DFT results

K2Ni3Si5O14 (P-1) / PBE+U / cell parameter a 5.864 Å / b 6.807 Å / cell length c 7.533 Å
intermetallic HgZn2Sn (No. 216) / DFT-PBEsol / formation energy per atom 0.20 eV atom⁻¹
Si4C3Ge (No. 6), (001) biaxial strain, ε = +2% / DFT (LDA) / theoretical E_gap 0.00 eV
CuGaSTe (No. 24), (010) biaxial strain, ε = -0.8% / DFT-PBE / distance from Te to its farthest first-shell neighbor 2.618 Å / lattice strain perpendicular to the (010) planes 0.915 %
W3NbS5Se3 (No. 156) / rev-vdW-DF2 / theoretical density 7.495 g/cm³ / avg. NN distance rNN 2.474 Å / cell parameter a 3.252 Å / cell length c 25.19 Å / mean Nb-site bond distance (CN = 6) 2.515 Å
2H-CuInO2 (P63/mmc), +1.2% shear strain between [11-20] and [0001] / DFT (r2SCAN) / energy relative to the unstrained structure 0.111 meV atom⁻¹ / tangential stress 0.225 GPa
tungsten carbide (WC) (No. 160), (0001) biaxial strain, ε = -3.6% / rev-vdW-DF2 / volume 10.0 Å³ per atom; vs lab value: unstrained WC (P-6m2): volume 10.38 Å³/atom (300 K, diffraction)
MgSiPAs (No. 160) / LAK / volume 22.8 Å³ per atom
In5N2Sb3 (No. 119), (001) biaxial strain, ε = -0.8% / revPBE+D3(BJ) / electronic DOS in a window of about ±0.2 eV centered on the Fermi energy 0.388 states/eV per atom
strontium lead phosphide (SrPbP) (No. 187), at 4 GPa / DFT (LDA) / electronic DOS in a window of about ±0.2 eV centered on the Fermi energy 0.375 states/eV per atom / average Fermi velocity 6.279 10⁵ m/s
ordered Cd0.5Zn0.5S0.75Se0.25 (No. 156) / DFT-PBEsol / harmonic mean of the directional hole effective masses 0.327 m0 / shear modulus (VRH average) 20.85 GPa / aggregate Young's modulus Y (VRH) 56.45 GPa / C11 90.19 GPa / C12 48.59 GPa
ordered In0.5Ga0.5Se0.5Te0.5 (No. 164), (0001) biaxial strain, ε = +1% / r²SCAN+rVV10 / lowest optical-branch frequency at the BZ center (negative for an imaginary mode) 18.91 1/cm
thallium bismuth selenide (TlBiSe2) (No. 166), +2% biaxial strain in (0001), no Poisson relaxation / DFT-PBE (remark: doubtful: the gap is so narrow that the bands may be crossed or inverted) / theoretical direct gap Eg,dir 0.044 eV
Hf3SnO8 (Pmm2) / DFT-PBEsol (remark: doubtful) / harmonic mean of the directional hole effective masses 1.469 m0
hafnium molybdenum nitride (HfMoN2) (No. 187) / PET-MAD-S 1.6 (machine-learned potential) / shear modulus (VRH average) 24.33 GPa / aggregate Young's modulus Y (VRH) 70.21 GPa / ν (Hill average) 0.443
intermetallic Sn3Al (No. 123) / PET-OMAD-S (machine-learned potential) / lowest optical-branch frequency at the BZ center (negative for an imaginary mode) 44.71 1/cm
InCuO (Pma2) / rVV10 / cell parameter a 6.593 Å / b 3.839 Å / cell length c 8.705 Å / theoretical density 5.860 g/cm³ / avg. NN distance rNN 1.994 Å
rock-salt YAs / DFT-PBEsol / B0 83 GPa
Na2PO8Cl (No. 143), uniaxially strained by +3% along [0001], zero transverse strain / RPBE (remark: doubtful: it relaxed to a cell whose proportions differ from the given one's by over 8%) / theoretical E_gap 0.00 eV
intermetallic LiAg (No. 221), with the lattice vectors of ScAg / PET-OMat-S (machine-learned potential) / B0 12 GPa
ordered Hg0.5Zn0.5In2O4 (No. 216) / vdW-DF-cx (remark: doubtful: it includes the strain energy of another functional's geometry) / formation energy per atom -1.51 eV atom⁻¹
rubidium silver iodide (RbAgI2) (No. 164), at 4 GPa / DFT-PBEsol / lowest optical-branch frequency at the BZ center (negative for an imaginary mode) 68.13 1/cm
zinc-blende ZnS (No. 216) / Stillinger-Weber (force field) / shear modulus (VRH average) 21.82 GPa / aggregate Young's modulus Y (VRH) 59.93 GPa / C11 104.4 GPa / C12 66.09 GPa / C44 23.78 GPa; vs lab value: shear modulus 33 GPa (cubic, polycrystal, 293 K, isotropic average from single-crystal data), Young's modulus 87.6 GPa, C11 98.1 GPa (zinc blende), C12 64.4 GPa (zincblende), C44 46.1 GPa (cubic, 293 K)
barium lead zirconium oxide (BaPbZr2O6) (No. 25) / DFT-PBE / cell parameter a 4.213 Å / b 8.419 Å / cell length c 4.256 Å / theoretical density 6.854 g/cm³ / avg. NN distance rNN 2.198 Å / minimum first-shell distance around Pb 2.544 Å
barium zirconium oxide (BaZrO2) (No. 160) / SevenNet-0 (machine-learned potential) / shear modulus (VRH average) 21.69 GPa / aggregate Young's modulus Y (VRH) 60.00 GPa / C11 134.6 GPa / C12 101.7 GPa / C13 50.42 GPa / C33 114.4 GPa
Al5BN6 (P3m1), at 7.5 GPa / rev-vdW-DF2 / theoretical E_gap 4.52 eV
intermetallic LiPtGa2 (No. 225) / SCAN / volume 13.7 Å³ per atom; vs lab value: volume 13.87 Å³/atom (diffraction)
ordered Si0.5Ge0.5 (No. 166), uniaxially strained by +3% along [11-20], zero transverse strain / Tersoff (force field) / lowest optical-branch frequency at the BZ center (negative for an imaginary mode) 138.3 1/cm
ordered Sn0.5Si0.5O2 (No. 65) / GLLB-SC / CBM effective mass 0.33 m0
ordered Sn0.25Ge0.25Si0.5O2 (No. 5) / r²SCAN+rVV10 / volume 14.1 Å³ per atom
tungsten molybdenum vanadium selenide (WMo2VSe8) (No. 25), with the lattice vectors of WMo2VS8 / DFT-PBE (remark: doubtful) / electronic DOS in a window of about ±0.4 eV centered on the Fermi energy 0.285 states/eV per atom
ordered Cd0.8Mg0.2Se (No. 119) / WC (remark: doubtful: it includes the strain energy of another functional's geometry) / formation energy per atom -0.71 eV atom⁻¹